Computed values

GdRe4GeB (#65) by DFT-r2SCAN → highest magnetic moment on any atom 7.04 μB, magnetization 0.00 T, absolute value of the spin polarization at EF 6 %, energy gain of the FM state over the most stable alternative spin configuration -1 meV per magnetic atom
Zr2CoH5 (#108) by DFT-PBE → highest magnetic moment on any atom 0.48 μB, magnetization 0.11 T, absolute value of the spin polarization at EF 27 %, energy gain of the FM state over the most stable alternative spin configuration 5 meV per magnetic atom
Na3MoO4 (#31) by r2SCAN+U (remark: the magnetic order is undecided) → highest magnetic moment on any atom 0.44 μB, magnetization 0.09 T, energy gain of the FM state over the most stable alternative spin configuration 0.0 meV per magnetic atom
NbVSi (Pnma) by DFT-r2SCAN → E_form -0.71 eV/atom
Na5BiS4 (#71) by r2SCAN+rVV10 → mean atomic volume 24.1 A^3/atom
U5ON3 (#11), species: Zr, start: crystal by DFT-r2SCAN → first-step zirconium uptake by weight of starting material 11.0 %
MgBeGe (#129) by DFT-r2SCAN → E_form -0.06 eV/atom
nickel hexafluorosilicate (#148) by DFT-PBE → total magnetic moment per atom 0.00 μ_B/atom
ordered W0.5Mo0.5F3 (#225) by DFT-r2SCAN → E_form -2.38 eV/atom
TaPt2 (Cmcm) by DFT-r2SCAN → total magnetic moment per atom 0.00 μ_B/atom
LiZrPb (P63/mmc) by DFT-r2SCAN → total magnetic moment per atom 0.00 μ_B/atom
Li3Pt (Pm-3m) by DFT-r2SCAN → theoretical energy gap 0.00 eV
copper(II) chloride (#136) by r2SCAN+rVV10 → theoretical energy gap 1.05 eV
zirconium silicon selenide (#129) by DFT-r2SCAN → bulk modulus 73 GPa [lab value: bulk modulus 80 GPa (tetragonal P4/nmm, 298 K, Birch-Murnaghan fit, B0' = 16, high-pressure synchrotron XRD)]
Mg3VO4 (#11) by DFT-r2SCAN → total magnetic moment per atom 0.00 μ_B/atom
Rb3TlF6 (#139) by DFT-r2SCAN → mean atomic volume 22.6 A^3/atom [lab value: volume 20.11 Å³/atom (diffraction)]
BaAl2Sb2O7 (#155) by r2SCANh → theoretical energy gap 4.43 eV
Cu2Zn2Ga3P5 (#119) by DFT-r2SCAN → mean atomic volume 17.7 A^3/atom
BaBi2 (#11) by DFT-r2SCAN → total magnetic moment per atom 0.00 μ_B/atom
Na3LaZnS4 (#160) by r2SCAN+rVV10 → E_form -1.53 eV/atom
Y5Mg3 (Im-3m) by DFT-PBE → E_form -0.01 eV/atom
UTiO5 (C2/c) by r2SCAN+rVV10 → mean atomic volume 12.9 A^3/atom
BaEuGd2O5 (#63) by DFT-PBE → density 7.53 g/cm3, energy above the convex hull of competing phases 33 meV per atom, cohesive energy 6.06 eV/atom, N(EF) 0.30 per eV per atom
Ba3SrCuO5 (#63), double counting: following, kelvin: 600 by PBEsol+DMFT at 600 K → magnetic-ion contribution to the states at the poorer edge of the DMFT gap (0 if there is no gap or a wide band sets it) 50 %
V2O3F (#74) by r2SCAN+U+rVV10 fit to orders → spin-wave bandwidth (total-energy mapping method) 262 meV, Curie–Weiss temperature ΘCW from exchange parameters fitted to magnetic orderings 133 K, spin-wave stiffness D from energy mapping 171 meV Å² [lab value: V2O3F (rutile, P42/mnm): Curie-Weiss temperature -70 K]
ScCuSi (#62) by DFT-PBE → density 4.80 g/cm3, energy above the convex hull of competing phases 8 meV per atom, cohesive energy 4.73 eV/atom, N(EF) 0.34 per eV per atom [lab value: density 4.81 g/cm³ (TiNiSi type, X-ray density, X-ray diffraction)]
Pd5HgP (#123) by DFT-r2SCAN → total magnetic moment per atom 0.00 μ_B/atom
cesium hexachloroplumbate(IV) (#225) by r2SCAN+rVV10 → mean atomic volume 30.9 A^3/atom [lab value: volume 31.38 Å³/atom (diffraction)]
Bi2AlI5 (P21/m) by DFT-HSE06 → theoretical smallest valence-to-conduction band separation at the same k-point 1.62 eV
Mn2F5 (#15) by r2SCAN+rVV10 → total magnetic moment per atom 0.00 μ_B/atom
BaAu2 (#225) by r2SCAN+rVV10 → density 8.50 g/cm3, energy above the convex hull of competing phases 439 meV per atom, cohesive energy 3.62 eV/atom, N(EF) 0.05 per eV per atom
Cr2ReO6 (#136) by DFT-HSE06 → Eg (HSE06) 1.36 eV